We ran r2SCAN on Eu₂FeN₂H₂ (space group No. 139) and found that its bulk modulus K is 125 GPa.
Experiment gives VOBr (Pmmn) a density of 4.53 g/cm³ (X-ray density). We ran PBE on VOBr (space group No. 148) and found that its D_calc is 3.73 g cm⁻³, its ΔE vs. competing phases is 239 meV per atom and its cohesive energy per atom is 4.72 eV atom⁻¹.
When Li₅CoNi₂Si₄ (space group No. 164) is calculated with the RPA on formation and cohesion (on PBEsol's orbitals) (remark: from ferromagnetic hcp Co), the compound formation energy from RPA total energies is -0.35 eV atom⁻¹.
When KNaBi₂Ti₄O₁₂ (space group No. 38) is calculated with r2SCAN, the net spin moment is 0.00 μB per atom.
As measured, CsCl (Pm-3m) has a band gap of 8.3 eV. When rock-salt CsCl (space group Fm-3m) is calculated with HSE06, the calculated smallest direct gap is 6.20 eV.
When Ag₃BO₃ (space group No. 167) is calculated with r2SCAN+rVV10, the bulk modulus K is 91 GPa.
When PmZn₆ (space group No. 139) is calculated with r2SCAN, the ΔH_f is -0.24 eV atom⁻¹.
We ran r2SCAN on Fe2CrVO6 (space group R3) and found that its maximum local magnetic moment is 3.70 μ_B, its magnetic polarization J is 0.00 T and its ferromagnetic stabilization energy relative to the lowest competing magnetic order is -194.2 meV per magnetic atom.
We ran r2SCAN on K₈Na₂S₅ (space group No. 87) and found that its D_calc is 1.82 g cm⁻³, its ΔE vs. competing phases is 33 meV per atom and its cohesive energy per atom is 2.82 eV atom⁻¹.
When AlOCl (space group No. 59) is calculated with r2SCAN, the calculated smallest direct gap is 6.90 eV.
When Li₂V₅F₁₂ (space group No. 149) is calculated with PBE, the atomic volume is 11.9 A^3/atom.
We ran r2SCAN+rVV10 on InCrS2 (space group R3m) (remark: the magnetic order is undecided) and found that its net spin moment is 0.75 μB per atom.
We ran r2SCAN+U on Li₂FeF₄ (space group No. 14) and found that its net spin moment is 0.00 μB per atom.
We ran r2SCAN on bromellite (BeO) and found that its net spin moment is 0.00 μB per atom.
When Pr₂Co₂SiC (space group No. 71) is calculated with PBE, the ΔH_f is -0.43 eV atom⁻¹.
We ran r2SCAN on RbNdZnO₃ (space group No. 12) and found that its D_calc is 5.26 g cm⁻³ and its ΔE vs. competing phases is 82 meV per atom.
We ran r2SCAN fit to orders on CrMnAs (space group R-3m) (transition: Néel) and found that its Néel temperature in the mean-field approximation from a fit to the energies of magnetic configurations is 1514 K, its paramagnetic Curie temperature θ_p by total-energy mapping of magnetic orders is -1841 K, its magnon band width W_mag (fit to spin configurations) is 199 meV and its magnon velocity from energy mapping is 53.8 km s⁻¹.
We ran r2SCAN on Lu₂Co₃Be₁₄ (space group No. 166) and found that its maximum local magnetic moment is 0.44 μ_B, its magnetic polarization J is 0.08 T, its magnitude of the spin polarization at the Fermi level is 3 % and its ferromagnetic stabilization energy relative to the lowest competing magnetic order is 5 meV per magnetic atom.
We ran r2SCAN on RbSrBi (space group F-43m) and found that its net spin moment is 0.00 μB per atom.
We ran r2SCAN on SrTa₂O₃(BO₃)₂ (space group No. 155) and found that its ε_elec from r2SCAN is 3.81.
When SrAg₂SnSe₄ (space group No. 40) is calculated with HSEsol, the calculated smallest direct gap is 1.60 eV, the calculated E_gap with SO coupling is 1.39 eV, the D_calc is 5.72 g cm⁻³ and the ΔE vs. competing phases is -2 meV per atom.
When Hf₂Ir₂Sn (space group No. 164) is calculated with PBE, the atomic volume is 20.3 A^3/atom.
When K2WO4 (space group Fd-3m) is calculated with HSE06, the calculated band gap is 6.54 eV.
When Fe₂SbF₃ (space group No. 5) is calculated with r2SCAN+U, the net spin moment is 0.00 μB per atom.